monoclinic Ag$_{2}$BeO$_{4}$Si in Pc, no. 7 by MACE-MPA-0 (machine-learned potential) (remark: without LO-TO splitting) -> top optical phonon 911 cm⁻¹
tetragonal BaO2 in I4/mmm by MACE-MPA-0 (machine-learned potential) (remark: without LO-TO splitting) -> top optical phonon 921 cm⁻¹ [lab value: highest zone-centre phonon 843 cm⁻¹ (powder, Raman)]
tetragonal Ru$_{2}$Si$_{2}$Y in I4/mmm, no. 139, at 4 GPa by PET-OMat-S (machine-learned potential) (remark: without LO-TO splitting) -> top optical phonon 408 cm⁻¹
C$_{2}$SbV, two-dimensional crystal, -1.2% biaxial strain in its plane by PBE (remark: without LO-TO splitting) -> top optical phonon 727 cm⁻¹
tetragonal Co$_{2}$IrTa in P4/mmm, no. 123, +3.38% shear strain between [110] and [001] by PET-OMat-S (machine-learned potential) (remark: without LO-TO splitting) -> top optical phonon 248 cm⁻¹
tetragonal GaLa$_{2}$O$_{6}$Ru in I4/m, no. 87 by MACE-MPA-0 (machine-learned potential) (remark: without LO-TO splitting) -> top optical phonon 622 cm⁻¹
LaTaP2Cl2 in R-3m by PET-OMat-S (machine-learned potential) (remark: without LO-TO splitting) -> top optical phonon 374 cm⁻¹
rock-salt sodium bromide by PBEsol (remark: without LO-TO splitting) -> top optical phonon 137 cm⁻¹ [lab value: NaBr (Fm-3m): highest zone-centre phonon 135 cm⁻¹ (film, far-infrared transmission)]